Computed values

We ran DFT-PBEsol on AlLa2Y in P4mm and found that its frequency of the lowest Γ-point optical mode (negative values denote imaginary frequencies) is 64.75 1/cm. We ran HSE03 on AgAu₂Zn in P4/mmm, No. 123 and found that its frequency of the lowest Γ-point optical mode (negative values denote imaginary frequencies) is 60.91 1/cm. When BiOsPd in F4̄3m, No. 216 is calculated with PBEsol+SOC, the E_form is 0.9 eV/atom. When Cu₂I₄Zn in P4̄2m, No. 111 is calculated with DFT-r2SCAN (remark: without LO-TO splitting), the highest Γ-point phonon frequency is 171 1/cm. Measurements on BN (F-43m) at ambient pressure find a volume of 5.91 Å³/atom (diffraction). We ran GFN1-xTB (tight binding) on r-boron nitride in R3m, No. 160 (pressure: 2 GPa) and found that its V/N is 8 Å3/atom. We ran PET-OMat-S (machine-learned potential) on AuCu₂In in P4/mmm, No. 123 and found that its incompressibility is 108 GPa. When AgO₂Sr in P4/mmm, No. 123 is calculated with SevenNet-l3i5 (machine-learned potential), the shear modulus (VRH average) is 41.55 GPa, the modulus of elasticity (Hill average) is 107.0 GPa, the elastic modulus C11 is 221.6 GPa, the elastic modulus C12 is 79.11 GPa, the elastic modulus C13 is 21.71 GPa and the elastic modulus C33 is 122.5 GPa. When K2Ta2SeS3 in P3m1 is calculated with SCAN+rVV10, the theoretical bandgap is 0.9 eV.